DFT results

Crystal, Symmetry, System, Theory, Remark, Result, measured
rock-salt hafnium monoboride, #225, -, DFT-PBEsol, -, density of states N(E) averaged over approximately EF ± 0.2 eV 0.545 states/eV per atom; avg. Fermi velocity vF 6.838 10⁵ m/s; GH 92.91 GPa; VRH-averaged elastic modulus E 238.3 GPa; C11 426.2 GPa; C12 60.46 GPa, -
ordered Sn₀.₃₇₅Ge₀.₃₇₅Si₀.₂₅, #156, -, DFT-PBEsol, doubtful, density of states N(E) averaged over approximately EF ± 0.2 eV 0.066 states/eV per atom, -
ReSn₂Ti₂Se₁₀, -, two-dimensional (2D) nanosheet, DFT (LDA), -, density of states N(E) averaged over approximately EF ± 0.2 eV 0.564 states/eV per atom; largest on-site spin moment 0.000 μB, -
Ni4CuSn5, P4/m, -, vdW-DF, -, density of states N(E) averaged over approximately EF ± 0.2 eV 0.579 states/eV per atom, -
Pd₂CoSi₆, #71, P = 2.5 GPa, DFT (r2SCAN), -, density of states N(E) averaged over approximately EF ± 0.2 eV 0.159 states/eV per atom, -
TaTi2VSi4, Pmmm, on the lattice of ZrTi2VSi4, DFT-PBE, "doubtful: the average over energy may be far from the value at the Fermi level itself, and can even change the other way", density of states N(E) averaged over approximately EF ± 0.2 eV 0.615 states/eV per atom, -
beta-MoGe2, I4/mmm, +1% biaxial strain in the (001) plane, DFT-PBE, -, density of states N(E) averaged over approximately EF ± 0.2 eV 0.240 states/eV per atom; avg. Fermi velocity vF 3.762 10⁵ m/s; total energy per atom referenced to zero strain 3.277 meV per atom; average in-plane stress (tensile positive) 3.528 GPa, -
alpha-tin monoxide, #129, -, DFT (LDA), -, density of states N(E) averaged over approximately EF ± 0.2 eV 0.058 states/eV per atom, -
MoVTe4, P-6m2, "+1.5% biaxial strain in the (0001) plane, other dimensions held", DFT-PBEsol, -, density of states N(E) averaged over approximately EF ± 0.2 eV 0.237 states/eV per atom; spin polarisation near the Fermi level -37.20 %; largest on-site spin moment 1.061 μB, -
L12 Ni₃Fe, #221, -, DFT (r2SCAN), -, density of states N(E) averaged over approximately EF ± 0.2 eV 0.568 states/eV per atom; avg. Fermi velocity vF 4.035 10⁵ m/s; spin polarisation near the Fermi level -56.09 %; GH 107.3 GPa; VRH-averaged elastic modulus E 275.6 GPa; C11 302.8 GPa, C11 250.8 GPa (rectangular parallelepiped resonance)
delta′-NbN, P63/mmc, -, DFT-PBEsol, -, density of states N(E) averaged over approximately EF ± 0.2 eV 0.202 states/eV per atom; avg. Fermi velocity vF 4.742 10⁵ m/s; energy relative to the rock-salt phase -151.2 meV per atom, -
Nb₂CN, #166, -, WC, -, density of states N(E) averaged over approximately EF ± 0.2 eV 0.312 states/eV per atom; avg. Fermi velocity vF 7.221 10⁵ m/s, -